Calculated properties

Calculations on O2Te [P212121, no. 19] with SevenNet-0 (machine-learned potential) yield a cell volume per atom of 16.9 A^3/atom. When it is measured, the volume is 15.23 Å³/atom (diffraction). Calculations on hcp Cu [P63/mmc] (+1% biaxial strain in the (11-20) plane) with GFN1-xTB (tight binding) yield a cell volume per atom of 14.1 A^3/atom. Experiment gives unstrained Cu (Fm-3m) a volume of 11.49 Å³/atom (180 K, diffraction). With DFT (PBE), we obtain for AlVO4 [P-421m] a cell volume per atom of 9.9 A^3/atom. Calculations on Co8Fe2MnNi [Cmm2, no. 35] (biaxially strained by -2.4% in the (001) plane) with SevenNet-l3i5 (machine-learned potential) yield a cell volume per atom of 11.1 A^3/atom. Calculations on TaW2 [Fmmm, no. 69] (biaxially strained by -1.2% in the (001) plane) with MACE-MPA-0 (machine-learned potential) yield a cell volume per atom of 16.6 A^3/atom. Calculations on rock salt CTi [Fm-3m, no. 225] (under 8 GPa) with PET-MAD-S 1.6 (machine-learned potential) yield a cell volume per atom of 9.9 A^3/atom. In the lab, CTi (Fm-3m) at ambient pressure shows a volume of 10.13 Å³/atom (diffraction). Calculations on AlAs5BiGa5 [P3m1, no. 156] with MACE-MPA-0 (machine-learned potential) yield a cell volume per atom of 25.0 A^3/atom. Calculations on ScZn5 [P6/mmm, no. 191] with MACE-MPA-0 (machine-learned potential) yield a cell volume per atom of 16.0 A^3/atom.